Calculated properties

Bi3NbO7 (C222_1); HSE06 with spin-orbit coupling where it matters, over all directions; me* 0.80 m₀
Al7Co2Fe2 (I4/mmm); a learned potential, on slabs that it relaxed and DFT didn't; average surface energy of the equilibrium crystal shape from slabs relaxed with a machine-learned potential rather than DFT 1.97 J m-2; area fraction of the dominant facet family in the Wulff shape (MLIP-relaxed slabs, no DFT relaxation) 35 %; Wulff shape flatness (MLIP-relaxed slabs, no DFT relaxation) 1.16; elongation of the Wulff construction from slabs optimized with a machine learning interatomic potential but not with DFT 1; Wulff shape sphericity (MLIP-relaxed slabs, no DFT relaxation) 0.93
Te13Zr14 (P-6m2), spin polarization neglected; r²SCAN; enthalpy of formation -0.93 eV per atom
Cu2GeSSe2 (Cc); r²SCAN; shear modulus 32 GPa; Young's modulus 83 GPa
LiBS2 (I-42d); r2SCAN+rVV10; mass per unit volume 2.33 g/cm3; energy above the lowest-energy combination of other phases -8 meV/atom; energy of cohesion 4.43 eV per atom
Sr3In3Ga2 (Cmcm); r²SCAN; mass per unit volume 5.37 g/cm3; energy above the lowest-energy combination of other phases 27 meV/atom; energy of cohesion 2.85 eV per atom; N(EF) 0.25 per eV per atom
LiMgVO4 (Cmcm); r2SCAN+rVV10; mass per unit volume 3.27 g/cm3; energy above the lowest-energy combination of other phases -5 meV/atom; energy of cohesion 5.59 eV per atom
B2FeO6Tl (R-3); r2SCAN+U; lowest formation energy of an AB + BA antisite defect pair 0.96 eV
m-gallium telluride; vdW-DF3-opt2; energy of exfoliation 17.2 meV/Å^2; single-layer E_vac − E_VBM (E_vac − EF for a metal) 5.205 eV; areal magnetization of an isolated monolayer 0 μB per nm²; calculated offset of the lowest direct gap above the band gap Eg in a free-standing single layer 0.00 eV; calculated Eg(monolayer) − Eg(bulk) 0.75 eV
Ag2BeGeSe4 (I-4); G0W0 with spin-orbit coupling; calculated electronic band gap 1.79 eV
AgBi5Nb4O18 (Cm), (010) surface plane; r2SCAN+rVV10 (remark: from the mean of two faces 1.6 eV apart); electron affinity (semilocal DFT) 3.21 eV; ionization potential (semilocal DFT) 5.60 eV
AsSSc2 (R-3m); r²SCAN; shear modulus 66 GPa; Young's modulus 160 GPa
ordered Ba0.25Ca1.75Zr3O8 (Cm); HSE; calculated electronic band gap 5.40 eV
Rh3Te8 (R-3), (10-11) surface; r2SCAN+rVV10; E_surf 0.78 J m-2
Cd8MoP32Si16Zn7 (I-4); r²SCAN; magnetization M 0.06 μB/atom
Ga2InIr3 (P-3m1); r²SCAN; compression modulus 208 GPa
HfNa2O7Si2 (P-1); r2SCAN+rVV10; volume per atom 12.1 Å³ per atom [experimental value: volume 12.39 Å³/atom (293 K, diffraction)]
Ce2SbTe (P4/mmm); r2SCAN+rVV10 (remark: the magnetic order is undecided); magnetization M 0.00 μB/atom
Li5Ni3Mn2O10 (P-1); r2SCAN+U; magnetization M 0.00 μB/atom
PdPtTe3 (R-3m); r2SCAN+rVV10; enthalpy of formation -0.39 eV per atom
Ca4S3 (R-3m); r2SCAN+rVV10; mass per unit volume 2.36 g/cm3; energy above the lowest-energy combination of other phases 43 meV/atom; energy of cohesion 4.67 eV per atom; N(EF) 0.18 per eV per atom
BiInTe (Pnma); r2SCAN+rVV10; shear modulus 15 GPa; Young's modulus 37 GPa
Co5Ga6 (Immm), (001) surface plane; r²SCAN (remark: on (001), O next to Co and Ga, H to Co); adsorption energy ΔE_ads of H2O dissociated into neighboring fragments, calculated with r2SCAN -0.29 eV
ordered CuInSe1.5S0.5 (C2); r²SCAN; calculated electronic band gap 0.15 eV [experimental value: CuInSe1.5S0.5 (alloy, I-42d): band gap 1.1 eV (film, 295 K, optical transmission)]